We ran DFT-HSE06 on MgPt2Ta (space group P4/mmm, #123) and found that its DOS within ~0.2 eV of EF is 0.299 states/eV per atom and its avg. Fermi velocity vF is 7.748 10⁵ m/s.
When BaGaInPd (space group R3m, #160) is calculated with SevenNet-l3i5 (machine-learned potential) (remark: without LO-TO splitting), the highest-frequency Γ mode without LO–TO splitting is 160 1/cm.
We ran HSE12 on Sn2Ta (space group I4/mcm, #140) and found that its DOS within ~0.4 eV of EF is 0.427 states/eV per atom.
When a neutral missing O atom (v_{O}) (site 12 of 12) in Al5CdGa5O16 (space group Cm, #8) (27-atom simulation cell) is calculated with DFT-HSE06, the mean outward relaxation of the nearest neighbours around the defect is 0.024 Å and the maximum host-atom displacement Δr_max is 0.252 Å.
When CaF6GaIn (space group P312, #149) is calculated with SevenNet-0 (machine-learned potential), the arithmetic mean of the Voigt and Reuss shear moduli is 10.95 GPa, the Young's modulus (Voigt–Reuss–Hill average) is 29.34 GPa, the elastic modulus C11 is 61.44 GPa, the elastic modulus C12 is 39.30 GPa, the elastic modulus C13 is 18.86 GPa and the elastic modulus C33 is 29.99 GPa.
We ran DFT-r2SCAN on OSc3(11-20) (space group P6322, #182) (slab thickness = 8.4 Å) and found that its DOS within ~0.2 eV of EF is 1.079 states/eV per atom.
When S2Se6Sn3Ta (space group P2/m, #10) is calculated with rVV10, the compression modulus is 33 GPa.
When Au2V3 (space group I4/mmm, #139) is calculated with rVV10, the DOS within ~0.4 eV of EF is 0.838 states/eV per atom.
When a neutral C antisite on the Si site (C_{Si}) (site 5 of 5) in C3Si5 (space group P3m1, #156) (32-atom simulation cell) is calculated with DFT-r2SCAN, the mean outward relaxation of the nearest neighbours around the defect is -0.199 Å and the maximum host-atom displacement Δr_max is 0.288 Å.
We ran DFT-HSE06 on LaInPo2 (space group Amm2) and found that its calculated widest band gap in the vicinity of the Fermi level is 0.356 eV and its calculated HOMO-LUMO gap is 0.356 eV.
When RuSi2Ta2 (space group C2/m, #12) is calculated with MS0, the calculated HOMO-LUMO gap is 0.000 eV.
We ran DFT-HSE06 on an As substitutional on Ta (As_{Ta}) in LiNbO3-type lithium metatantalate (1/8 substitution) and found that its calculated widest band gap in the vicinity of the Fermi level is 4.451 eV and its calculated HOMO-LUMO gap is 4.451 eV. Experimentally, undoped LiTaO3 (R3c) has a band gap of 4.53 eV (powder, diffuse reflectance).
We ran HSE06+D3(BJ) on an atomically thin sheet of S8Se2Sn5 (space group C2/m, #12) (number of layers: 2) and found that its ionisation energy is 6.8 eV.
We ran TASK on GeIn2S(110) (space group I-42d, #122) (slab thickness = 6.3 Å) and found that its electron affinity χ is 3.6 eV.
We ran DFT-HSE06 on Co2Cu2In3Sb3(11-20) (space group P3m1, #156) (slab thickness = 6.2 Å) and found that its calculated band gap Eg is 0.0 eV.
We ran DFT-r2SCAN on C2Ge7Si5 (space group R3m, #160) and found that its unit-cell edge length a is 3.738 Å and its c lattice constant is 64.75 Å.
When Ti3PtSi4 (space group Pm) is calculated with vdW-DF, the DOS within ~0.4 eV of EF is 0.612 states/eV per atom.
When a Hf substitutional on Sn (Hf_{Sn}) in L12 Ni3Sn (1/8 substitution) is calculated with DFT-HSE06, the DOS within ~0.4 eV of EF is 0.404 states/eV per atom.
We ran PBEsol+SOC on a (111)-cut slab of platinum (≈9 Å thick, Pt → Co substitution at the outermost Pt sites) and found that its DOS within ~0.2 eV of EF is 1.403 states/eV per atom, its maximum spin magnetic moment on a single atom is 1.990 Bohr magnetons and its magnitude of the largest atomic orbital magnetic moment is 0.117 Bohr magnetons.
When the (111) surface of Mn3Rh (space group Pm-3m) (8.2 Å film) is calculated with DFT-r2SCAN, the DOS within ~0.2 eV of EF is 1.288 states/eV per atom.
We ran PBEsol+DMFT on a Co substitutional on Pt (Co_{Pt}) (site 2 of 2) in FePt3 (space group P4/mmm, #123) (1/24 substitution) and found that its highest long-lived on-site d-electron moment in the paramagnetic (PM) phase is 2.904 Bohr magnetons and its max. instantaneous d moment is 3.044 Bohr magnetons.
We ran PET-OMat-S (machine-learned potential) on P substituting for C in TlBC4N4 (space group C2/c) (1 in 16) and found that its substitution energy E_sub is 1.6 eV.
We ran DFT-r2SCAN on CrIr5 (space group Amm2, #38) and found that its ΔHf is 0.0 eV/atom.
When the (100) surface of KMnCl3 (space group P4/mbm) (10.3 Å film) is calculated with DFT-HSE06 (remark: not the ground state), the maximum spin magnetic moment on a single atom is 4.604 Bohr magnetons.